Q: What does PBEsol+U give for NpF3 (neptunium(III) fluoride) (P63/m, no. 176)?
A: The atomic volume is 15.9 Å3/atom.

Q: What does SevenNet-l3i5 (machine-learned potential) give for V6WCr (P4/mmm, no. 123)?
A: The atomic volume is 13.5 Å3/atom.

Q: What does rev-vdW-DF2 give for TaS2 (Pa-3)?
A: The atomic volume is 18.5 Å3/atom.
In experiments on TaS2 (Fmm2), the volume is 35.06 Å³/atom (diffraction).

Q: What does DFT-HSE06 give for Cd4HgSTe4 (R3m, no. 160)?
A: The atomic volume is 33.3 Å3/atom.

Q: What does DFT-HSE06 give for HgZn4S3Se2 (Imm2)?
A: The atomic volume is 22.3 Å3/atom.

Task: estimate the PET-OMat-S (machine-learned potential) result for In7P2As4Sb (R3m) (at 4 GPa).
Answer: atomic volume 27.6 Å3/atom

Q: What does PET-MAD-S 1.6 (machine-learned potential) give for WNi5Al4 (P4/mmm) (+1.5% biaxial strain in the (001) plane)?
A: The atomic volume is 12.0 Å3/atom.

Task: estimate the PET-OMat-S (machine-learned potential) result for Ta3VRh2 (Fmm2, no. 42).
Answer: atomic volume 16.6 Å3/atom

Task: estimate the DFT-HSE06 result for CdMg5Se6 (P3m1).
Answer: atomic volume 26.7 Å3/atom

Q: What does MACE-MPA-0+D3(BJ) (machine-learned potential) give for CdBi2S4 (R-3m, no. 166) ([1-100] axis strained uniaxially by -0.75%)?
A: The atomic volume is 24.1 Å3/atom.

Q: What does DFT-PBEsol give for MnFe2Pt2Ni5 (P4mm, no. 99)?
A: The atomic volume is 11.9 Å3/atom.

Task: estimate the DFT-HSE06 result for Ti4NiAg (P4/mmm, no. 123) (biaxially strained by +2% in the (110) plane).
Answer: atomic volume 16.1 Å3/atom

Task: estimate the DFT-r2SCAN result for Ta3NbMo2 (P4/mmm, no. 123).
Answer: atomic volume 17.1 Å3/atom

Q: What does PET-OMAD-S (machine-learned potential) give for BaSrAgBi (F-43m, no. 216) (biaxially strained by -1% in the (111) plane)?
A: The atomic volume is 33.1 Å3/atom.

Task: estimate the SCAN+rVV10 result for ZrTa2SnSe8 (P2/m, no. 10) ([010] axis strained uniaxially by -2%).
Answer: atomic volume 24.4 Å3/atom

Task: estimate the MACE-MPA-0 (machine-learned potential) result for Co2PtSnGe (Amm2) (at 6 GPa).
Answer: atomic volume 16.4 Å3/atom

Task: estimate the DFT-r2SCAN result for YRuZn4 (F-43m, no. 216).
Answer: atomic volume 15.4 Å3/atom

Task: estimate the PBEsol+D3 result for SnSSe (Ima2, no. 46) (remark: doubtful: it relaxed to a cell whose proportions differ from the given one's by over 8%).
Answer: atomic volume 28.8 Å3/atom

Task: estimate the DFT-r2SCAN result for TaB (tantalum monoboride) (Cmcm, no. 63) (biaxially strained by +0.5% in the (001) plane).
Answer: atomic volume 11.3 Å3/atom
Experimentally, unstrained TaB (Cmcm) has a volume of 11.21 Å³/atom (diffraction).

Task: estimate the DFT-r2SCAN result for Sr3In2O6 (I4/mmm) (+0.75% biaxial strain in the (001) plane).
Answer: atomic volume 16.0 Å3/atom

Task: estimate the r²SCAN+rVV10 result for CaLaNi2Si4 (Amm2, no. 38).
Answer: atomic volume 17.2 Å3/atom

Task: estimate the GFN1-xTB (tight binding) result for 1T-titanium disulphide ([0001] axis strained uniaxially by -1%) (remark: doubtful: it relaxed to a cell whose proportions differ from the given one's by over 8%).
Answer: atomic volume 17.2 Å3/atom
Measurements on unstrained TiS2 (P-3m1) find a volume of 19.14 Å³/atom (diffraction).

Q: What does DFT-PBEsol give for Ga4N2PAs (P3m1, no. 156) (P3m1-type order, 40% pairs of dissimilar atoms)?
A: The atomic volume is 16.1 Å3/atom.

Task: estimate the DFT-r2SCAN result for LaCoNb2O7Br (P4/mmm, no. 123) (biaxially strained by -1.5% in the (001) plane).
Answer: atomic volume 14.6 Å3/atom

Q: What does PET-OMat-S (machine-learned potential) give for Nb6WFe (Amm2, no. 38)?
A: The atomic volume is 17.1 Å3/atom.

Task: estimate the r²SCAN+D3(BJ) result for VSn2Pt2S10 (P-3m1, no. 164).
Answer: atomic volume 20.2 Å3/atom

Q: What does rev-vdW-DF2 give for Mo4S3SeTe4 (P3m1, no. 156) (biaxially strained by +1.5% in the (0001) plane)?
A: The atomic volume is 22.1 Å3/atom.

Q: What does DFT-r2SCAN give for MgC2 (magnesium dicarbide) (P42/mnm, no. 136) (biaxially strained by +1.5% in the (100) plane)?
A: The atomic volume is 12.8 Å3/atom.

Task: estimate the BEEF-vdW result for NiAs-type PtSn (biaxially strained by +2.25% in the (11-20) plane).
Answer: atomic volume 21.7 Å3/atom
In experiments on unstrained PtSn (P63/mmc), the volume is 19.78 Å³/atom (diffraction).

Task: estimate the EAM (force field) result for Ti3Mo4 (I4/mmm, no. 139) (P = 10 GPa).
Answer: atomic volume 15.5 Å3/atom

Task: estimate the DFT-PBEsol result for Pb5MgSe6 (C2/m, no. 12).
Answer: atomic volume 27.1 Å3/atom

Task: estimate the DFT-HSE06 result for MgSc2SnO6 (P-6m2, no. 187).
Answer: atomic volume 12.0 Å3/atom